compound & space group & case & theory & remark & calculated smallest direct gap [eV] & observed \\
\hline
orthorhombic InGaSeTe & Ima2 & -3.6% biaxial strain in the (001) plane & DFT-HSE06 & - & 0.645 & - \\
trigonal ordered Cd0.5Zn0.5Te & P3m1 & - & HSE06@PBE & - & 1.349 & - \\
hexagonal Na3Cl2Br & P-6m2 & - & DFT-r2SCAN & - & 4.698 & - \\
tetragonal SrBaZr2O6 & P4/mmm & - & HSE06@PBE & - & 5.124 & - \\
monoclinic Sc2GeSiO7 & Cm & - & PBE0 & - & 7.274 & - \\
tetragonal Ca2SbTaO6 & I4/m & - & r2SCAN+D3(BJ) & - & 1.758 & - \\
zinc-blende AlP & F-43m & +1.6% biaxial strain in the (111) plane, other dimensions held & DFT-PBEsol & - & 2.762 & unstrained AlP (zincblende, F-43m): smallest direct gap = 3.62 eV (300 K, excitonic gap, photoluminescence) \\
orthorhombic ordered Hf0.5Zr0.5O2 & Cmmm & +2% uniaxial strain along [100] & HSE06@PBE & - & 5.528 & - \\
orthorhombic antimony telluride (Sb2Te3) & Pnma & - & PBE+D3(BJ) & - & 0.415 & - \\
monoclinic InSe & C2/m & - & PBEsol+D3 & - & 1.067 & InSe (rhombohedral, R3m): smallest direct gap = 1.35 eV \\
rhombohedral ordered In0.5Ga1.5O3 & R3 & +3% biaxial strain in the (0001) plane & GW (G0W0@PBE) & - & 3.503 & In0.5Ga1.5O3 (alloy, monoclinic beta-Ga2O3 type (dominant), C2/m): band gap = 4.55 eV (film) \\
orthorhombic silicon diselenide & Ibam & +0.5% biaxial strain in the (100) plane & HSE06@PBE & - & 2.895 & - \\
Pb4S3Se & Cmmm & - & DFT-HSE06 & - & 0.936 & - \\
α-lithium nitride & - & +1% biaxial strain in the (0001) plane, other dimensions held & GW (G0W0@PBEsol) & - & 2.037 & - \\
rhombohedral YSc2Ga2N5 & R-3m & - & DFT-PBE & - & 1.617 & - \\
hexagonal ordered Sn0.5Si0.5C & P6_3mc & -1.5% uniaxial strain along [0001] & B3LYP & - & 3.674 & - \\
rock-salt magnesium sulfide & Fm-3m & -1% uniaxial strain along [001] & WC & - & 3.648 & - \\
cubic potassium hydride (KH) & Fm-3m & - & GW (G0W0@PBE) & - & 5.954 & - \\
wurtzite aluminum arsenide & - & on the lattice of GaAs & WC & - & 1.596 & unstrained AlAs (zinc blende, F-43m): smallest direct gap = 3.03 eV (300 K) \\
cubic TlAlO2 & Fd-3m & - & HSE06@PBE & - & 3.747 & - \\
zinc-blende gallium nitride & F-43m & at 10 GPa & DFT (LDA) & - & 2.234 & GaN (zincblende, F-43m) at ambient pressure: band gap = 3.23 eV (direct, modulated photoreflectance) \\
MgSiN2 & R3m & +3% biaxial strain in the (0001) plane & GW (G0W0@PBEsol) & - & 2.607 & MgSiN2 (Pna21): smallest direct gap = 6.35 eV (film, optical transmittance) \\
rhombohedral MoSTe & R3m & - & optB88-vdW & - & 1.293 & - \\
tetragonal Pb2SnTiO6 & P4mm & +2% biaxial strain in the (001) plane, other dimensions held & DFT-r2SCAN & - & 2.600 & - \\
ZrO2 & P42/nmc & - & HSE06@PBE & - & 6.204 & ZrO2 (tetragonal, P42/nmc): smallest direct gap = 5.87 eV (film, nanostructure, 5 nm layers in Al2O3 nanolaminate, Al2O3 absorption subtracted, optical transmission and reflection) \\
tetragonal potassium disilicate (K2Si2O5) & I4_1/a & -1% biaxial strain in the (110) plane & DFT-PBEsol & - & 4.509 & - \\
trigonal hafnium germanate (HfGeO4) & P321 & at 0.5 GPa & DFT (LDA) & - & 3.826 & - \\
trigonal Sc2Ge2Te5 & P-3m1 & - & DFT-PBEsol & - & 0.838 & - \\
ordered GeSe0.5Te0.5 & - & two-dimensional crystal, -1% uniaxial strain in its plane, at right angles to a shortest lattice vector & DFT (LDA) & - & 0.688 & - \\
trigonal ZrSi5C6 & P3m1 & - & HSE06@PBE & - & 1.787 & - \\
Mg2CrMoO8 & Amm2 & -1.5% uniaxial strain along [100] & DFT-HSE06 & doubtful: the run may have ended in a false, metastable or unconverged electronic or spin state & 3.898 & - \\
trigonal BaMg2Bi2 & P-3m1 & - & GW (G0W0@PBE) & - & 1.059 & - \\